[revPBE] beta-potassium chromate (remark: it relaxed far from the starting structure): lattice constant a = 8.112 Å, lattice constant b = 6.140 Å, lattice constant c = 11.328 Å [measured: a = 7.663, b = 5.922, c = 10.388 Å (diffraction, on the paper's own axes)]
[PBE+D3] orpiment (arsenic trisulfide): lattice constant a = 4.050 Å, lattice constant b = 9.390 Å, lattice constant c = 12.218 Å, cell angle β = 108.90 degrees [measured: a = 4.22, b = 9.57, c = 11.46 Å (monoclinic layered orpiment, powder XRD, on the paper's own axes)]
[DFT-PBEsol] orthorhombic perovskite strontium plumbate: lattice constant a = 6.018 Å, lattice constant b = 8.335 Å, lattice constant c = 5.858 Å [measured: a = 5.964, b = 8.32, c = 5.86 Å (diffraction, on the paper's own axes)]
[rev-vdW-DF2] NaInTe2 in I4/mcm: lattice constant a = 8.289 Å, lattice constant c = 7.208 Å [measured: a = 8.33, c = 7.27 Å]
[r2SCAN+rVV10] CsCl-type TmAu in Pm-3m: lattice constant a = 3.502 Å [measured: a = 3.516 Å (CsCl type, 298 K)]
[r2SCAN+D4] tetragonal TiCu₂Rb₂S₄ in P4₂/mcm: lattice constant a = 5.566 Å, lattice constant c = 13.207 Å [measured: a = 5.605, c = 13.154 Å (153 K, X-ray diffraction)]
[RPBE] trigonal N₆H₂₄Sb₄S₃O₁₂F₁₂ in P3 (remark: it relaxed far from the starting structure): lattice constant a = 18.470 Å, lattice constant c = 7.906 Å [measured: a = 16.993, c = 7.514 Å (trigonal, single crystal, 153 K, X-ray diffraction)]
[revTPSS] trigonal Bi₂Mg₂Ca in P3̄m1: lattice constant a = 4.760 Å, lattice constant c = 7.640 Å [measured: a = 4.733, c = 7.678 Å (CaAl2Si2 type, trigonal, 300 K, neutron powder diffraction)]
[rVV10] delta-CsPbI3 in Pnma: lattice constant a = 10.473 Å, lattice constant b = 4.838 Å, lattice constant c = 17.782 Å [measured: a = 10.45, b = 4.796, c = 17.76 Å (single crystal, 295 K, single-crystal X-ray diffraction, on the paper's own axes)]
[BLYP] Ag4V2O7 in Pbca (remark: it relaxed far from the starting structure): lattice constant a = 12.077 Å, lattice constant b = 16.903 Å, lattice constant c = 19.291 Å
[vdW-DF2] hexagonal Be (beryllium) in P6₃/mmc: lattice constant a = 2.253 Å, lattice constant c = 3.539 Å [measured: a = 2.286, c = 3.583 Å (hcp, 291 K)]
[RPBE] B2 MgAg in Pm-3m: lattice constant a = 3.381 Å [measured: a = 3.302 Å (diffraction)]
[vdW-DF-cx] sillenite-type TiBi₁₂O₂₀: lattice constant a = 10.134 Å [measured: a = 10.188 Å (X-ray diffraction)]
[MS2] tetragonal TbVO₄ (terbium vanadate) in I4₁/amd: lattice constant a = 7.142 Å, lattice constant c = 6.270 Å [measured: a = 7.179, c = 6.324 Å (zircon)]
[MS2] orthorhombic Ag₂GeS₃ in Cmc2₁: lattice constant a = 11.594 Å, lattice constant b = 7.089 Å, lattice constant c = 6.446 Å [measured: a = 11.79, b = 7.075, c = 6.342 Å (powder XRD refinement, on the paper's own axes)]
[revPBE] B1 hafnium carbide: lattice constant a = 4.671 Å [measured: a = 4.64 Å (powder, X-ray diffraction)]